gamma-Si3N4 (Fd-3m): calculated and measured properties

### Poisson's ratio
| source | value | notes |
|---|---|---|
| PET-OMat-S (machine-learned potential) | 0.177 | calculated |
| GGA-PBEsol | 0.176 | calculated |
| LDA | 0.167 | calculated |
| CHGNet 0.3.0 (machine-learned potential) | 0.255 | calculated |
| PET-MAD-S 1.6+D3(BJ) (machine-learned potential) | 0.158 | calculated |
| GGA-PBE | 0.17 | calculated |
| r²SCAN | 0.17 | calculated |
| lab | 0.28 | γ, 298 K |
| lab | 0.1793 | cubic spinel (gamma), ceramic, Brillouin scattering |

### Density
| source | value | notes |
|---|---|---|
| r²SCAN | 4.03 g/cm³ | calculated |
| r²SCAN+rVV10 | 4.05 g/cm³ | calculated |
| GGA-PBEsol | 4.01 g/cm³ | calculated |
| HSE | 4.064 g/cm³ | calculated |
| GGA-PBE | 3.943 g/cm³ | calculated |
| LDA | 4.061 g/cm³ | calculated |
| lab | 4 g/cm³ | γ |
| lab | 3.93 g/cm³ | γ, powder, X-ray density, X-ray diffraction |

### Formation energy
| source | value | notes |
|---|---|---|
| HSE | -1.048 eV/atom | calculated |
| MACE-MPA-0+D3(BJ) (machine-learned potential) | -1.196 eV/atom | calculated |
| r²SCAN | -1.122 eV/atom | calculated |
| vdW-DF-C09 | -1.39 eV/atom | calculated |
| PBEsol+D3(BJ) | -1.317 eV/atom | calculated |
| AM05 | -1.075 eV/atom | calculated |
| WC | -1.311 eV/atom | calculated |
| B3LYP | -0.866 eV/atom | calculated |
| GGA-PBE | -0.952 eV/atom | calculated |
| PBE0 | -1.049 eV/atom | calculated |
| optB88-vdW | -1.063 eV/atom | calculated |
| GGA-PBEsol | -1.18 eV/atom | calculated |
| MS1 | -0.97 eV/atom | calculated |
| LDA | -1.417 eV/atom | calculated |
| lab | -776 kJ/mol, or -1.149 eV/atom | formation enthalpy, powder, oxide melt drop solution calorimetry |